Simulation summary

Crystal	Space group	System	Functional	Remark	Result	measured
CdSeTeZn	#160	antimony-on-zinc substitution (Sb(Zn)), 1 in 7	DFT (PBEsol)	doubtful: the moment doesn't fit the electron count, so bands are partly filled on this k-mesh	calculated max. energy gap near E_F 0.501 eV; calculated highest occupied to lowest unoccupied eigenvalue gap 0.000 eV	-
rubidium zinc arsenide (RbZn4As3)	#123	cesium-on-rubidium substitution (Cs(Rb)), 1 in 4	HSEsol	-	calculated max. energy gap near E_F 0.607 eV; calculated highest occupied to lowest unoccupied eigenvalue gap 0.607 eV	undoped RbZn4As3 (P4/mmm): band gap 0.58 eV (polycrystal, Arrhenius fit of intrinsic resistivity above 595 K)
Be3CdSSe3	#160	-	DFT (r2SCAN)	-	calculated max. energy gap near E_F 3.050 eV; calculated highest occupied to lowest unoccupied eigenvalue gap 3.050 eV	-
HInO2	#31	zirconium-on-indium substitution (Zr(In)), 1 in 8	DFT (PBEsol)	-	calculated max. energy gap near E_F 1.911 eV; calculated highest occupied to lowest unoccupied eigenvalue gap 0.000 eV	HInO2 (Pmn21): optical gap 3.7 eV (at an unstated temperature, by diffuse reflectance, on a powder)
InGaN2	P3m1	under +2.4% of biaxial strain in the (0001) plane (on the ordered crystal's own axes)	HSEsol	-	calculated max. energy gap near E_F 1.264 eV; calculated highest occupied to lowest unoccupied eigenvalue gap 1.264 eV	In0.5Ga0.5N (alloy, wurtzite, P63mc): band gap 1.75 eV (film, 295 K, optical absorption)
Cd6S3Se2Te	#156	neutral selenium on the sulfur site (Se(S)) (site 2 of 3), 36-atom cell	hybrid DFT (HSE06)	-	calculated max. energy gap near E_F 0.711 eV; calculated highest occupied to lowest unoccupied eigenvalue gap 0.711 eV	-
Al2As2In3Sb3	#44	neutral indium on the aluminum site (In(Al)) (next to 2 As and 2 Sb), 30-atom cell	DFT (r2SCAN)	-	calculated max. energy gap near E_F 0.286 eV	-
BN	#187	neutral boron self-interstitial (B(i)), under -3% of biaxial strain in the (0001) plane, 36-atom cell	HSE06@PBE	doubtful	calculated max. energy gap near E_F 1.895 eV	undoped BN (P-6m2): optical gap 6.04 eV (deep-UV cryogenic micro-photoluminescence of the exciton)
potassium indium telluride (KInTe2)	#140	zinc-on-indium substitution (Zn(In)), 1 in 8	DFT-LDA	-	calculated max. energy gap near E_F 0.884 eV; calculated highest occupied to lowest unoccupied eigenvalue gap 0.000 eV	-
LaN3O6	#160	-	hybrid DFT (HSE06)	-	calculated max. energy gap near E_F 4.133 eV; calculated highest occupied to lowest unoccupied eigenvalue gap 4.133 eV	-
lead zirconium titanium oxide (Pb2ZrTiO6)	#25	neutral oxygen monovacancy (V(O)) (next to 2 Zr), 30-atom cell	DFT (PBEsol)	-	calculated max. energy gap near E_F 1.340 eV; calculated highest occupied to lowest unoccupied eigenvalue gap 0.658 eV	-
ordered In0.5Ga0.5Se	#156	zinc-on-gallium substitution (Zn(Ga)) (site 1 of 2), 1 in 8	r2SCAN+D3(BJ)	doubtful: the moment doesn't fit the electron count, so bands are partly filled on this k-mesh	calculated max. energy gap near E_F 0.512 eV; calculated highest occupied to lowest unoccupied eigenvalue gap 0.000 eV	-
Cd4Hg2S3Se3	#156	-	DFT (r2SCAN)	-	calculated max. energy gap near E_F 0.414 eV; calculated highest occupied to lowest unoccupied eigenvalue gap 0.414 eV	-
GeSiC2	P3m1	-	HSE06@PBE	-	calculated max. energy gap near E_F 3.171 eV; calculated highest occupied to lowest unoccupied eigenvalue gap 3.171 eV	-
tetragonal SiS2	I-42d	-	HSE06@PBE	-	calculated max. energy gap near E_F 4.297 eV; calculated highest occupied to lowest unoccupied eigenvalue gap 4.297 eV	-
potassium platinum chloride (K2PtCl4)	#123	-	PBE0@PBE	-	calculated max. energy gap near E_F 3.987 eV; calculated highest occupied to lowest unoccupied eigenvalue gap 3.987 eV	-